1. Be2SeS (P63mc): HSE06 volume 15.7 Å³ per atom
2. SeS3 (P21): r2SCAN net magnetic moment 0.00 μB per atom
3. MoTe (P63/m): LDA volume 36.8 Å³ per atom
4. Rb2Sb4O11 (C2/m): r2SCAN bulk modulus 83 GPa
5. ZnIn15O24 (R-3): r2SCAN (remark: the magnetic order is undecided) net magnetic moment 0.03 μB per atom
6. LaMnO3 (Pnma): HSE06 largest atomic moment 3.29 μB, magnetisation 0.00 T, lead of parallel spins over the best other order -6 meV per magnetic atom [lab value: ordered moment 3.7 μB (for Mn)]
7. LiSr2AlSb2Se (P2/m): r2SCAN formation energy -1.25 eV per atom
8. ZnGe2P2 (I41/amd): r2SCAN density 4.40 g/cm³, energy above competing phases 51 meV/atom, cohesive energy 3.38 eV/atom
9. GeNbSe (P4/nmm): r²SCAN+rVV10 volume 19.2 Å³ per atom
10. K2NaY2(AsO4)3 (I41/acd): HSE06 calculated band gap 5.51 eV
11. VTe2 (C2/m): r²SCAN+rVV10 volume 25.9 Å³ per atom [lab value: volume 24.47 Å³/atom (diffraction)]
12. CaMg2Mn2(CN2)5 (P-1): r²SCAN+rVV10, without spin-orbit coupling, averaged at 300 K, over all directions mean hole mass 2.13 mₑ
13. KSc6Zr2N9 (Cmmm): r2SCAN formation energy -1.82 eV per atom
14. TaN (R-3m): r2SCAN net magnetic moment 0.00 μB per atom
15. AgMgBeAlTe4 (P3m1): r²SCAN+rVV10 shear modulus 17 GPa, Young's modulus 45 GPa
16. (As2H4)(H2S)6(As4S4)4 (P-1): r2SCAN electronic permittivity by r2SCAN 4.68